Computed values

Formula	Space group	Case	Method	Remark	Volume [Å³/atom]	experiment
orthorhombic Nb₃InN	Cmcm	-	PBEsol	-	15.7	-
tetragonal BeNaAgSiSe₄	I4̄	100% unlike-species pairs, I4̄ ordering	r²SCAN	-	22.9	-
tetragonal B₄P₃Bi	I4̄2m	-	HSE06	-	13.2	-
monoclinic CoPt₂Al₄	C2/m	-	SevenNet-0 (machine-learned potential)	-	15.3	-
rhombohedral InGa₄PAs₄	R3m	P = 2 GPa	HSE06	-	22.8	-
triclinic C₄Cl₄S₃	P1̄	P = 3 GPa	LDA	-	16.5	C4Cl4S3 (P-1) at ambient pressure: volume 21.18 Å³/atom (180 K, diffraction)
cubic PuRh₃	Pm3̄m	-	PBEsol	-	15.2	volume 16.51 Å³/atom (diffraction)
BAl3P3As	P3m1	-	HSE06	-	18.8	-
hexagonal Ta₆GaSi	P6̄m2	-	r²SCAN	-	17.1	-
orthorhombic Au₂Ag₂SnBi	Cmcm	-	PET-OMat-S (machine-learned potential)	-	21.9	-
ZrGe2SiO8	Cmmm	-	MACE-MPA-0 (machine-learned potential)	-	10.1	-
Ag2CdZn3Ga2S8	P1	-3% uniaxial strain along [010]	SevenNet-0 (machine-learned potential)	-	21.7	-
tetragonal CoNi₂Zn	P4mm	-	r²SCAN	-	11.2	-
orthorhombic Zr₂Cu₃AgSi₄	C222	-	PBEsol	-	14.7	-
trigonal Hg₄S₃Se	P3m1	-	PBEsol	-	26.4	-
rhombohedral Na₄CuBr₅	R3m	-	r²SCAN	-	31.4	-
tetragonal AuAlTeSe	P4mm	P = 8 GPa	r²SCAN	-	20.5	-
orthorhombic NbVNi₄	Pmmn	-	PBEsol	-	11.8	-
tetragonal Ba₂Cu₂STeF₂	P4mm	-	PET-MAD-S 1.6 (machine-learned potential)	-	21.0	-
TiCo4Ga3	I4/mmm	at 9 GPa	CHGNet 0.3.0 (machine-learned potential)	-	11.6	-
orthorhombic La₂YBiSb	Pmc2₁	-	r²SCAN	-	32.7	-
Ta2O5	Pmmn	-	PBEsol	-	13.8	Ta2O5 (Pmmm): volume 12.73 Å³/atom (diffraction)
rhombohedral InGeTe₂	R3̄m	-	PBEsol	-	27.3	-
orthorhombic Ti₃Sn	-	P = 8 GPa	PET-OMAD-S (machine-learned potential)	doubtful: it relaxed to a cell whose proportions differ from the given one's by over 8%	16.3	-
tetragonal TaCo₂	I4/mmm	-	r²SCAN	-	13.3	TaCo2 (Fd-3m): volume 12.59 Å³/atom (diffraction)
CrRu3	Pm-3m	+2.4% uniaxial strain along [001]	BEEF-vdW	-	13.6	-
triclinic IBr₃	P1̄	P = 3 GPa	r2SCAN+D3(BJ)	-	29.8	-
trigonal Zr₂VSSe₅	P3m1	-	r2SCAN+D3(BJ)	-	23.3	-
SnPt4S7Se3	P3m1	at 3 GPa	rev-vdW-DF2	-	18.6	-
tetragonal SnO₂	I4/m	-	r²SCAN	-	15.2	SnO2 (P42/mnm): volume 11.92 Å³/atom (diffraction)
Ba4AsTe2Br	I4/mmm	-	PBEsol	-	39.6	-
hexagonal SrPtAg₄	P6̄m2	-	SevenNet-l3i5 (machine-learned potential)	-	21.5	-